L12 Fe₃Pt [Pm-3m, No. 221], +2% biaxial strain in the (001) plane, other dimensions held; DFT (PBE); mean distance to the nearest neighbour 2.666 Å; shortest distance from Pt to its first shell of neighbours 2.666 Å; longest distance from Pt to its first shell of neighbours 2.692 Å
ordered Mg₀.₅Zn₀.₅Ni [Fm-3m, No. 225]; DFT-LDA; bulk modulus 173 GPa
NbSi₆Ta₂ [C222, No. 21], -3% biaxial strain in the (001) plane; TPSS; density of states within about 0.2 eV of the Fermi level 0.406 states/eV per atom
Al₃N₄Ti [P-43m, No. 215]; DFT (PBEsol) (remark: doubtful); spin polarisation near the Fermi level 26.47 %
alpha-quartz GeO2 [P3221], +1% biaxial strain in the (0001) plane; SevenNet-0 (machine-learned potential); volume 15 Å³ per atom [measured: unstrained GeO2 (P3121): volume = 13.54 Å³/atom (298 K, diffraction)]
Ca₂MoO₈W [C2, No. 5], -0.5% biaxial strain in the (010) plane; DFT (PBE); lattice constant a 11.39 Å; lattice constant b 6.612 Å; lattice constant c 4.946 Å; density 4.744 g/cm³; mean distance to the nearest neighbour 1.911 Å; shortest distance from O to its first shell of neighbours 1.761 Å
Hg4SSe2Te [P3m1]; PET-OMAD-S (machine-learned potential); bulk modulus 48 GPa
NbS₂ [P-3m1, No. 164]; PBE+D3(BJ); density 4.779 g/cm³; mean distance to the nearest neighbour 2.467 Å; lattice constant a 3.318 Å; lattice constant c 5.723 Å; mean distance from the Nb site to its 6 nearest neighbours 2.467 Å [measured: NbS2 (P-3m1): a = 3.42, c = 5.938 Å (film, 293 K, synchrotron powder XRD); NbS2 (phase not stated): density = 4.4 g/cm³]
TiVO4 [P21/m], -4.5% biaxial strain in the (100) plane, other dimensions held; DFT (PBE); computed band gap 0.3 eV
HgSTeZn [R3m, No. 160]; PET-MAD-S 1.6 (machine-learned potential); elastic constant C44 15.47 GPa; Poisson's ratio (Hill average) 0.330; longitudinal speed of sound in a polycrystal 3.420 km/s; transverse speed of sound in a polycrystal 1.722 km/s; elastic Debye temperature 191.1 K
AlBN₂ [P-62m, No. 189], at 2 GPa; HSE06@PBE; computed band gap 3.5 eV
Hf₂Si₄TiZr [Pm, No. 6], +0.75% biaxial strain in the (100) plane; DFT (PBEsol); volume 17 Å³ per atom